DFT results

MACE-MPA-0 (machine-learned potential) predicts that LiNbO3-type MgTiO3 (R3c) has an average volume per atom of 10.6 Å3/atom. In the lab, MgTiO3 (R-3) shows a volume of 10.26 Å³/atom (diffraction).
HSE06 gives Ta2P3 (P-6m2) an average volume per atom of 16.7 Å3/atom.
MACE-MPA-0 (machine-learned potential) predicts that Pt₆Co₂FeHf₃ (C2/m) has a polycrystalline transverse sound velocity of 2.603 km/s and a Debye characteristic temperature from elastic data of 348.4 K.
PET-OMAD-S (machine-learned potential) predicts that diamond-cubic germanium (remark: without LO-TO splitting) has a highest-frequency Γ mode without LO–TO splitting of 284 cm-1. Measurements on Ge (Fd-3m) find a highest zone-centre phonon of 300.6 cm⁻¹ (diamond, Raman).
SevenNet-l3i5 (machine-learned potential) predicts that Rh₃NiMg₈ (C2/m) has a bulk modulus of 69 GPa.
SevenNet-l3i5+D3(BJ) (machine-learned potential) predicts that NbOIBr₂ (C2) (remark: without LO-TO splitting) has a highest-frequency Γ mode without LO–TO splitting of 608 cm-1.
r2SCAN predicts that SnHgPb₃S₅ (R3m) has a calculated E_gap of 0.56 eV.
HSE06 gives CdZn4S5 (R3m) (on the lattice of CdZn4Se5) (remark: without LO-TO splitting) a highest-frequency Γ mode without LO–TO splitting of 291 cm-1.
HSE12s gives hexagonal SnFe₃ (remark: doubtful: the cells may be in different spin or electronic states, so their differences needn't come from the stated change; without LO-TO splitting) a highest-frequency Γ mode without LO–TO splitting of 260 cm-1.
r2SCAN predicts that IrSi₂ (Cmce) has a near-Fermi-level density of states (DOS, window half-width ≈ 0.4 eV) of 0.211 states/eV per atom.
DD-PBE0 gives CsTaTeO6 (P312) a calculated E_gap of 5.29 eV.
PET-OMAD-S (machine-learned potential) gives La3AuZn2 (P4/mmm) (remark: doubtful: it relaxed to a cell whose proportions differ from the given one's by over 8%) a bulk modulus of 55 GPa.
rMS-RPBEl predicts that AlFeMn (P4/nmm) (remark: doubtful) has an average volume per atom of 11.9 Å3/atom.
PBEsol gives Sn₂Si₂CGe₃ (Amm2) (uniaxial strain ∥ [001]: -3%) a calculated E_gap of 0.00 eV.
r2SCAN gives magnesium acetylide (P4₂/mnm) ((110)-plane biaxial strain: +1.6%) (remark: without LO-TO splitting) a highest-frequency Γ mode without LO–TO splitting of 1983 cm-1.
PBEsol gives yttrium niobate (F-43m) a lowest optical phonon frequency at Γ (imaginary shown as negative) of 54.37 cm-1, a ⟨ε∞⟩ of 2.346, a static refractive index n(0) averaged over directions of 1.532 and a birefringence n∥ − n⊥ relative to the optic axis of 0.000.
rMS-RPBEl gives LaGaSe2 (P21) an average volume per atom of 25.3 Å3/atom.
r2SCAN predicts that rutile tungsten dioxide (P4₂/mnm) ((100)-plane biaxial strain: -1%) has an average volume per atom of 10.9 Å3/atom. Experimentally, unstrained WO2 (P21/c) has a volume of 11.09 Å³/atom (diffraction).
MACE-MPA-0 (machine-learned potential) predicts that Hg₃MgS₂Te₂ (R3m) ((0001)-plane biaxial strain: +1%) has a lowest optical phonon frequency at Γ (imaginary shown as negative) of 20.86 cm-1.
HSE12 predicts that Na₂TeBr₃Cl₃ (Cm) has a calculated smallest direct gap of 3.510 eV.
r2SCAN+SOC predicts that SrAl2 (I41/amd) has a ΔHf of -0.25 eV per atom.
PBEsol gives AgScSr₂O₄ (P4/mmm) a calculated smallest direct gap of 2.033 eV.
HSE06+D3(BJ) predicts that alpha-mercury sulfide has a calculated E_gap of 2.08 eV. Experiment gives it a band gap of 2.0 eV (hexagonal, 300 K).
r2SCAN predicts that AlCu (Pnma) (remark: without LO-TO splitting) has a highest-frequency Γ mode without LO–TO splitting of 367 cm-1.